MN15-L run on RbBaHgBi (F4̄3m, no. 216), with the lattice vectors of KBaHgBi finished: theoretical bandgap = 0.64 eV
r2SCAN meta-GGA run on Ru₄Zn₂GaGe (P4/mmm, no. 123) finished: theoretical bandgap = 0.00 eV
GAM run on Pd₄Zn₂AgSn (P4/mmm, no. 123) (remark: doubtful: it relaxed to a cell whose proportions differ from the given one's by over 8%) finished: theoretical bandgap = 0.00 eV
HSE06 hybrid DFT run on Rb₂PdF₆ (P3̄m1, no. 164), with the lattice vectors of K₂PdF₆ finished: theoretical bandgap = 4.65 eV
GW (G0W0 from r²SCAN) run on K₄Na₂Li₂TeSe₃ (Fmm2, no. 42) finished: theoretical bandgap = 4.07 eV
HSE06 hybrid DFT run on Ag3AsO4 (R3c) finished: theoretical bandgap = 1.45 eV; vs expt.: Ag3AsO4 (P-43n): band gap 1.6 eV (powder)
LDA (VWN) run on CaLaPt₄ (F4̄3m, no. 216) finished: theoretical bandgap = 0.00 eV
HSE12 run on Cd₂BeSeTe₂ (P3m1, no. 156) finished: theoretical bandgap = 1.73 eV
GGA-PBEsol run on LiNO₂ (Imm2, no. 44) finished: theoretical bandgap = 2.00 eV
RS-DDH run on Mg2CdZnO4 (Pmmm) finished: theoretical bandgap = 3.13 eV
r2SCAN meta-GGA run on ScHfSb (P4/nmm, no. 129) finished: theoretical bandgap = 0.00 eV
vdW-DF3-opt2 run on K₂GaInO₄ (P2/m, no. 10) finished: theoretical bandgap = 2.32 eV